Calculations on intermetallic PdZnPb8 (space group C222, #21) with PET-OMAD-S (machine-learned potential) yield a lowest optical phonon at the zone centre (negative if imaginary) of 24.69 cm⁻¹. With DFT (PBEsol), we obtain for a 2D form of cadmium chloride (ε_biax = +2% in plane) an electron affinity of 4.06 eV. In experiments on GdAs (Fm-3m), the volume is 25.08 Å³/atom (diffraction). Calculations on GdAs (space group Fm-3m) with DFT (PBEsol) yield a volume of 24.5 Å³/atom. Calculations on HfNb2Mo3N6 (space group P3m1) (-3% uniaxial strain along [1-100]) with PET-MAD-S 1.6 (machine-learned potential) yield an energy relative to the unstrained cell of 11.59 meV/atom and a uniaxial stress, positive in tension of -11.96 GPa. Calculations on Zn3SeTe2 (space group Imm2, #44) with HSE03 yield a calculated band gap of 1.69 eV. With r2SCAN meta-GGA, we obtain for cesium lanthanum niobium oxide (CsLaNb2O7) (space group P4/mmm, #123) (+1% uniaxial strain parallel to [100]) a mean electron mass of 0.55 m_e. Calculations on hafnium zirconium oxide (Hf3ZrO8) (space group Cmmm, #65) with WC (remark: doubtful: it includes the strain energy of another functional's geometry) yield an energy of formation of -3.62 eV/atom. Calculations on Cd6ZnSeTe6 (space group Cm) with PET-OMAD-S (machine-learned potential) (remark: without LO-TO splitting) yield a top optical phonon of 180 cm-1. Calculations on gallium aluminum phosphide (Ga5AlP6) (space group Cm, #8) (shear strain of +1.5% between the [001] and [010] directions) with DFT (PBE) (remark: doubtful: the result may have an error that comes from the set-up or the analysis) yield a hole mass (harmonic mean over directions) of 0.242 m_e. With DFT (PBEsol), we obtain for ScAgS2 (space group R3m) (+3% shear strain between [0001] and [11-20]) a calculated smallest direct gap of 1.796 eV. With DFT (PBEsol), we obtain for gold dioxide (space group Fm-3m, #225) (remark: doubtful: it includes the strain energy of another functional's geometry) an energy relative to the Cmcm structure of 233.1 meV/atom. With vdW-DF, we obtain for lanthanum rhodium arsenide (LaRh2As2) (space group P4/nmm, #129) (+1.5% isotropic strain within the (001) plane) a volume of 20.4 Å³/atom.